Computed values

Calculations on AlGa2PAs2 (C2/m, no. 12) with LDA yield a calculated band gap of 0.00 eV.

Calculations on the (110) surface of CsK2Sb (Fm-3m, no. 225) (6.0 Å thick layer) with HSEsol yield a calculated band gap of 0.56 eV. Measurements on CsK2Sb (cubic, AlCu2Mn type, Fm-3m) find a band gap of 1.0 eV (p-type).

With r2SCAN+rVV10, we obtain for Pt2Ag5 (C2/m, no. 12) a calculated band gap of 0.00 eV.

With SG4, we obtain for ordered InP0.25Sb0.75 (R3m, no. 160) a calculated band gap of 0.00 eV.

With HSE, we obtain for LiSrP (P63/mmc, no. 194) a calculated band gap of 2.07 eV.

With SOGGA, we obtain for chalcopyrite AgGaSe2 (I-42d, no. 122) a calculated band gap of 0.28 eV. Experimentally, it has a band gap of 1.7 eV (optical absorption edge).

With HISS, we obtain for In2SiS3 (P-1) a calculated band gap of 2.21 eV.

Calculations on the (10-10) surface of MnFeAs (P-62m) (21.4 Å film) with r²SCAN yield a calculated band gap of 0.00 eV.

With r²SCAN, we obtain for the (100) surface of AgCd2GaO4 (I-42m, no. 121) (5.1 Å thick layer) a calculated band gap of 1.18 eV.

Calculations on a sheet of CoTeBr (C2/m) (1 layer) with rVV10 yield a calculated band gap of 0.73 eV.

Calculations on VO2 (C2/m, no. 12) with LAK yield a calculated band gap of 0.00 eV. Measurements on VO2 (phase not stated) find a band gap of 0.67 eV (semiconducting state, below transition).

Calculations on the (010) surface of ordered Mg0.5Zn0.5Te (Pna21, no. 33) (17.7 Å thick layer) with HISS yield a calculated band gap of 3.35 eV.